Simulation summary

Zr5MoN6 (P-6m2, hexagonal) by r2SCAN+SOC -> cell volume per atom 11.7 A^3/atom
AlB2-type zirconium diboride, -0.5% biaxial strain parallel to (10-10) by DFT-LDA -> cell volume per atom 9.8 A^3/atom; vs observed: unstrained ZrB2 (P6/mmm): volume 10.18 Å³/atom (diffraction)